r2SCAN+rVV10 run on H₇PSi₇ (space group P1, #1) finished: calculated density = 1.72 g/cm^3, E_compound − E_competing phases = 42 meV per atom, atomization energy per atom = 3.56 eV per atom
PET-OMat, anharmonic (SCPH), static frequency at 300 K, on a structure that the potential relaxed and DFT didn't run on Li2AgPr3Cl12 (space group P-6), temperature: 300 finished: static frequency of the lowest Γ-point optical phonon at room temperature from SCPH with a machine-learned potential = -20 cm-1
DD-r2SCANH with spin-orbit coupling run on BiO₃RbSr (space group P3̄, #147) finished: calculated bandgap = 5.24 eV
r2SCAN run on SrNi2Ge2 (space group I4/mmm) finished: mean interband contribution to Im ε between 800 and 2500 nm = 14.7, average 700–1350 nm optical absorption per particle volume for a small spherical nanoparticle in water = 10.9 μm² per μm³, average 400–700 nm optical absorption per particle volume for a small spherical nanoparticle in water = 21.8 μm² per μm³
r2SCAN+rVV10 run on O₅V₂ (space group P2₁/m, #11) finished: cell volume per atom = 12.9 Å^3/atom [lab value: O5V2 (Pmmn): volume = 12.80 Å³/atom (292 K, diffraction)]
r2SCAN+rVV10 run on BaHfSe3 (space group Pnma) finished: maximum eigenvalue of the hole effective-mass tensor = 0.65 m0, vertical energy spacing from the valence band edge to the next band below = 0.01 eV, minimum CB to CB+1 separation ΔE_min around the CBM = 0.03 eV, minimum VB1–VB2 splitting over states near the VBM = 0.00 eV, energy separation between the CBM and the opposite-spin conduction band edge = 0.00 eV, energy separation between the VBM and the opposite-spin valence band edge = 0.00 eV
r2SCAN run on B₂IrRh (space group P6̄m2, #187) finished: ρph(300 K) along the best-conducting direction (r2SCAN) = 5.49 uOhm cm, maximum-to-minimum directional resistivity ratio from the r²SCAN functional = 1.57, Ziman resistivity ρe-ph at T = 77 K (r²SCAN) = 0.91 uOhm cm, relative temperature coefficient of the electron-phonon resistivity, d(ln ρ)/dT, at room temperature = 0.41 % per K, Drude momentum relaxation time at room temperature calculated with r²SCAN = 27.6 fs, ħω_p (r²SCAN) = 4.94 eV
vdW-DF3-opt2 run on 6H-I₂Pb (space group P3m1, #156) finished: calculated density = 6.09 g/cm^3, E_compound − E_competing phases = -625 meV per atom [lab value: I2Pb (hexagonal (brucite type), P-3m1): density = 6.16 g/cm³]
the Bethe-Salpeter equation (on r2SCAN's bands) run on CsO₄SnV (space group P3m1, #156), gap: G0W0 finished: BSE-calculated electron–hole binding energy of the lowest-lying spin-singlet exciton = 1.242 eV, E(first bright exciton) − E(S1) = 70 meV, energy difference ΔE between the first non-dark singlet state and the lowest singlet state = 22 meV, total oscillator strength of the lowest bright exciton = 2.34 per nm³, oscillator strength of the first bright exciton along its strongest polarization direction = 3.5 per nm³, energy of the lowest singlet exciton relative to the lowest triplet = 410.7 meV
r2SCAN+rVV10 run on GeI₃K (space group Pna2₁, #33) finished: magnetic moment per atom = 0.00 μB per atom
r2SCAN run on half-Heusler TiIrSb (space group F-43m) finished: calculated density = 10.39 g/cm^3, E_compound − E_competing phases = -228 meV per atom, atomization energy per atom = 5.70 eV per atom
r2SCAN run on C14 Al₂Ca (space group P6₃/mmc, #194) finished: cell volume per atom = 21.3 Å^3/atom [lab value: Al2Ca (Fd-3m): volume = 21.49 Å³/atom (diffraction)]
a learned potential, harmonic, on a structure that the potential relaxed and DFT didn't run on AlF₆In₂K (space group R3̄, #148) finished: lowest Γ-point optical phonon frequency from a machine-learned potential (negative if imaginary) = 54 cm-1, ω_max(Γ) (MLIP, no LO-TO splitting) = 588 cm-1, minimum phonon frequency over cell-doubling q-points with a machine-learned interatomic potential (negative values denote imaginary frequencies) = 31 cm-1, MLIP minimum phonon frequency ω_min (negative if imaginary, otherwise 0) = 0 cm-1, highest phonon frequency from a machine-learned interatomic potential = 656 cm-1, MLIP-predicted mean phonon wavenumber = 235 cm-1
r2SCAN+D4 run on LuO(OH)·H2O (space group P21) finished: ΔEf = -2.07 eV per atom
r2SCAN run on CaCl₃Ga (space group R3c, #161) finished: ΔEf = -1.92 eV per atom
HSE06 run on AgNbO3 (space group R-3) finished: calculated minimum vertical gap between the valence and conduction bands = 3.98 eV [lab value: AgNbO3 (Pbcm): optical gap = 2.8 eV (roughly, at an unstated temperature, by optical absorption, on a polycrystal)]